DFT (PBEsol) run on tantalum tungsten molybdenum nitride (TaWMo2N4) in P-3m1, No. 164 finished: ρ(300 K) = 14.8 μΩ cm
DFT (PBEsol) run on calcium oxide (CaO) finished: volume per atom = 13.6 Å³/atom [observed: volume = 13.92 Å³/atom (298 K, diffraction)]
PBEsol+SOC run on FeRu2Al intermetallic in R-3m, No. 166 finished: net magnetic moment μ = 0.00 μ_B/atom
r²SCAN+D3(BJ) run on HfTi2S6 in P-31m, -1.5% biaxial strain in the (0001) plane, other dimensions held finished: average nearest-neighbor distance = 2.428 Å, shortest S–neighbor distance in the first coordination shell = 2.419 Å, longest S–X distance (X = first-shell neighbor) = 2.501 Å
rSCAN run on BaPdGa intermetallic in P-6m2, No. 187 finished: volume per atom = 27.4 Å³/atom
r²SCAN-L run on SrMgCu2Hg2 in P-3m1 finished: volume per atom = 22.0 Å³/atom
SevenNet-l3i5 (machine-learned potential) run on hafnium zirconium niobium nitride (HfZr2NbN4) in Pmmm, No. 47 (remark: without LO-TO splitting) finished: ω_max(Γ) = 520 cm⁻¹
BEEF-vdW run on yttrium palladium zinc germanide (YPdZnGe2) in I-4m2, No. 119 finished: theoretical E_g = 0.00 eV